Calculated properties

compound & symmetry & system & method & remark & result & experimental value \\
\hline
Sn₂SSe & - & freestanding sheet, uniaxial strain ε_yy = +1.6%, y in-plane and ⊥ shortest lattice vector & DFT-PBE & - & lattice parameter along the a axis 4.112 Å; b 4.540 Å; mean distance to the closest neighbouring atom 2.677 Å; thickness d from the bottommost to the topmost atom 8.465 Å; shortest S–neighbor distance in the first coordination shell 2.615 Å; maximum first-shell bond length around sulfur 2.704 Å & - \\
Pb₂Si₂CGe₃ & Cmm2 & - & r2SCAN+rVV10 & doubtful: it includes the strain energy of another functional's geometry & formation energy from the elements 0.43 eV per atom & - \\
L12 Co₃Ti & - & - & MEAM (force field) & - & volume per atom 11.7 Å^3/atom & volume = 11.80 Å³/atom (diffraction) \\
WNb₃O₈ & P2/m & - & DFT-PBE & - & formation energy from the elements -2.36 eV per atom & - \\
Sn₅ZnO₆ & - & freestanding sheet & PBE+D3(BJ)+U & doubtful & ionisation energy 5.09 eV & - \\
SnRuPb₂O₆ & I4/m & - & DFT-PBE & - & electronic DOS in a window of about ±0.2 eV centered on the Fermi energy 0.446 states/eV per atom; spin polarization near the Fermi level -94.14 %; largest single-site spin moment (m_max) 1.177 μ_B & - \\
CrZrHfN₃ & P3m1 & - & DFT-PBE & - & formation energy from the elements -1.25 eV per atom & - \\
Ga₄In₄SSe₇ & Pm & +2.4% [010] uniaxial strain & PBE+D3(BJ) & doubtful: the gap is so narrow that the bands may be inverted & electron effective mass 0.08 m_0 & - \\
hexagonal zinc metatitanate & - & - & DFT-PBEsol & - & energy per atom referenced to the C2/m structure -97.56 meV/atom & - \\
WMo₂Hf₃C₃N₃ & P31m & biaxial ε_∥ = +2%, (0001) plane & MACE-MPA-0 (machine-learned potential) & - & E(ε) − E(0) 12.80 meV/atom; ⟨σ_∥⟩ (tension positive) 8.788 GPa & - \\
rhombohedral potassium niobate & R3m & - & RPBE & - & theoretical energy gap 2.51 eV & - \\
V₃CB₂ & Amm2 & - & optB88-vdW & - & formation energy from the elements -0.31 eV per atom & - \\
Ga₄PAs₃ & Pm & - & TPSS & - & volume per atom 22.6 Å^3/atom & - \\
GaNb₃ & Pm3̄m & - & DFT (LDA) & doubtful: the k-mesh, or the interpolation on it, may be too coarse & electronic DOS in a window of about ±0.2 eV centered on the Fermi energy 1.122 states/eV per atom; Fermi-surface average of v_F 3.409 10⁵ m/s & - \\
OsMg₂H₆ & Fm3̄m & - & DFT-PBEsol & - & volume per atom 8.0 Å^3/atom & - \\
Zn₂CaO₃ & C2 & - & SevenNet-l3i5 (machine-learned potential) & - & volume per atom 14.0 Å^3/atom & - \\